Crystal, Space group, Case, Functional, Result, expt.
TiSnF₈, -, "free-standing 2D crystal, -2% in-plane biaxial strain", DFT-PBEsol, electron affinity (EA) 6.6 eV, -
pyrite-type RuS2, Pa-3, +1.5% biaxial strain in the (001) plane, DFT-r2SCAN, atomic volume 15 Å3/atom, unstrained RuS2 (Pa-3): volume 14.72 Å³/atom (diffraction)